Computed values

DFT (LDA) predicts that rhodium monoboride (RhB) [I4_1md, tetragonal] has a density of electronic states g(E) within roughly 0.2 eV on either side of the Fermi level of 0.349 states/eV per atom and an average band velocity magnitude at E_F of 3.131 10⁵ m/s.
MACE-MPA-0 (machine-learned potential) gives Mg2ZnCd2O5 [Imm2] an arithmetic mean of the Voigt and Reuss shear moduli of 31.32 GPa, a Hill-averaged Young's modulus of 84.92 GPa, a largest normal-mode wavenumber at the simulation cell's Brillouin-zone center of 526.7 1/cm, a mixing enthalpy with respect to Imm2 Mg2Zn3O5 and Imm2 Mg2Cd3O5 of 0.951 meV atom⁻¹, a Voigt-Reuss-Hill Poisson ratio ν_VRH of 0.356 and a longitudinal sound velocity v_l (polycrystalline) of 5.302 km s⁻¹.
PBE0 predicts that the lead mercury sulfide PbHg2S3 [Cc, monoclinic] (with the lattice vectors of CdHg2S3) (remark: doubtful: a control may not isolate what it is meant to, or may not be quite as described) has a calculated energy band gap of 2.79 eV.
DFT (r2SCAN) predicts that Mg2V2O7 [P-1] (-3% biaxial strain in the (010) plane) has a lattice constant a of 4.782 Å, a b-axis length of 5.503 Å, a c of 10.27 Å, a density of 3.414 g/cc, a mean distance to the closest neighbouring atom of 1.748 Å and a shortest bond length from O to its first coordination sphere of 1.627 Å. When Mg2V2O7 (triclinic, P-1) is measured, a = 4.93, b = 5.42, c = 10.679 Å (powder XRD, on the paper's own axes). When unstrained Mg2V2O7 (triclinic, P-1) is measured, the density is 3.26 g/cm³ (calculated from unit cell, X-ray).